GaIn₃Au₂Ti₂ (Fmmm); HSE06; formation energy from the elements: -0.26 eV/atom
Ga₆Se₅S (P3m1), external pressure of 6 GPa; rVV10 (remark: without LO-TO splitting); ω_max(Γ): 333 1/cm
CuYS₂ (P4̄2₁m); PBEsol; reciprocal of the direction-averaged inverse hole effective mass: 1.121 mₑ; GH: 29.35 GPa; modulus of elasticity (Hill average): 78.97 GPa; single-crystal elastic constant C11: 117.2 GPa; single-crystal elastic constant C12: 76.69 GPa; single-crystal elastic constant C13: 67.53 GPa
SnTeH₂ (R3̄m); optB88-vdW; average volume per atom: 17.1 Å3/atom
Zn₂GeO₄ (Imma), same cell size and shape as Zn₂ZrO₄; PBEsol; minimum optical phonon frequency ω_min at the Γ point (imaginary modes negative): 69.98 1/cm
Y₂Cu₂GeSn (P6̄m2), same cell size and shape as La₂Cu₂GeSn; LDA; theoretical E_gap: 0.00 eV
Ta2Ti2GeSi (P4mm); OFR2; average DOS within approximately ±0.2 eV of the Fermi level: 0.544 states/eV per atom
SnIn₂CdSr (I4mm); SevenNet-0 (machine-learned potential); formation energy from the elements: -0.33 eV/atom
AuAgK₆O₂ (P6̄m2); PBEsol; single-crystal elastic constant C11: 15.63 GPa; single-crystal elastic constant C12: 5.37 GPa; single-crystal elastic constant C13: 1.51 GPa; single-crystal elastic constant C33: 34.46 GPa; single-crystal elastic constant C44: -1.43 GPa
fluorite-type LaH₂ (Fm3̄m), +3% equibiaxial strain in (110); r2SCAN; theoretical E_gap: 0.00 eV [measured: unstrained LaH2 (Fm-3m): band gap = 0 eV (a metal, no gap)]
Ir₂TiSc (Cmmm); r2SCAN; density ρ: 12.63 g/cm3; average nearest-neighbor distance: 2.739 angstrom; lattice constant a: 6.095 angstrom; unit cell dimension b: 6.781 angstrom; c lattice constant: 3.037 angstrom; mean distance between the titanium site and the 14 closest atoms: 2.919 angstrom
PbZn4Se5 (Imm2); r2SCAN; me*: 0.70 mₑ
NiFe₂Mn (I4/mmm); MEAM (force field) (remark: without LO-TO splitting); ω_max(Γ): 250 1/cm
CdAg₂SiSeTe₃ (Cm); SevenNet-l3i5 (machine-learned potential) (remark: without LO-TO splitting); ω_max(Γ): 346 1/cm
Zn₃PbS₄ (P4̄3m); PET-OMat-S (machine-learned potential); formation energy from the elements: -0.60 eV/atom
ordered Hf₀.₅Ti₀.₅Te₂ (P2/m), external pressure of 6 GPa; rVV10 (remark: without LO-TO splitting); ω_max(Γ): 260 1/cm